When Na4Au2CSe (Amm2, orthorhombic) is calculated with PET-OMAD-S (machine-learned potential), the bulk modulus is 37 GPa.

We ran SevenNet-l3i5 (machine-learned potential) on La2LuAlO6 (R-3, rhombohedral) (remark: doubtful: the cell is unstable against strain in DFT) and found that its bulk modulus is 159 GPa.

When Al3PAsSb (Cm, monoclinic) is calculated with DFT-PBE, the bulk modulus is 64 GPa.

When Li2SnWO6 (R3, rhombohedral) is calculated with PET-OMat-S (machine-learned potential), the bulk modulus is 129 GPa.

When NbMoS2Se2 (Pm, monoclinic) is calculated with GFN1-xTB (tight binding), the bulk modulus is 60 GPa.

We ran MACE-MPA-0 (machine-learned potential) on Na2TaNbO6 (Fm-3m) and found that its bulk modulus is 183 GPa.

We ran PET-OMat-S (machine-learned potential) on ReCoGe2 (P21) and found that its bulk modulus is 169 GPa.

When cubic CsGeBr3 (Pm-3m, cubic) is calculated with DFT-r2SCAN, the bulk modulus is 26 GPa.

We ran DFT (LDA) on Ga3P2As (I-4m2, tetragonal) and found that its bulk modulus is 85 GPa.

We ran MACE-MPA-0+D3(BJ) (machine-learned potential) on In2GaAlO6 (Cm, monoclinic) and found that its bulk modulus is 105 GPa.

We ran Stillinger-Weber (force field) on CdHgSTe (Pmm2) and found that its bulk modulus is 49 GPa.

We ran PET-OMAD-S (machine-learned potential) on Cu4HfS4 (I-42m) and found that its bulk modulus is 85 GPa.

When NiSnO3 (R3c, rhombohedral) is calculated with SevenNet-l3i5 (machine-learned potential), the bulk modulus is 161 GPa.

We ran DFT-PBEsol on cubic K3Bi and found that its bulk modulus is 13 GPa.

We ran PBE+D3(BJ) on Sn2S3Se (P3m1) and found that its bulk modulus is 35 GPa.

We ran DFT-PBEsol on rocksalt AlN and found that its bulk modulus is 258 GPa. Experiment gives AlN (Fm-3m) a bulk modulus of 295 GPa (powder, diamond anvil cell equation of state).

We ran PBE+D4 on rocksalt NaF (Fm-3m, cubic) and found that its bulk modulus is 48 GPa. Measurements on NaF (Fm-3m) find a bulk modulus of 46.5 GPa (ultrasonic).

When ScYAl2O6 (P4/mmm, tetragonal) is calculated with MACE-MPA-0 (machine-learned potential), the bulk modulus is 203 GPa.

We ran PET-OMat-S (machine-learned potential) on WRhCo2 (P4/mmm) and found that its bulk modulus is 254 GPa.

We ran GFN1-xTB (tight binding) on WMoS2Se2 (P-6m2, hexagonal) (remark: doubtful: it relaxed to a cell whose proportions differ from the given one's by over 8%) and found that its bulk modulus is 55 GPa.

We ran MACE-MPA-0 (machine-learned potential) on VTaC2 (P2/m) and found that its bulk modulus is 304 GPa.

When Cs2HgS2O6 (R-3m, rhombohedral) is calculated with BLYP, the bulk modulus is 39 GPa.

When Ca3SrS (Pm-3m, cubic) is calculated with PET-OMAD-S (machine-learned potential), the bulk modulus is 24 GPa.

When Si (Pm-3m, cubic) is calculated with DFT-PBEsol, the bulk modulus is 108 GPa. When Si (cubic) is measured, the bulk modulus is 97.6 GPa (single crystal, 298 K, from elastic constants, polynomial fit at zero pressure, picosecond acoustics).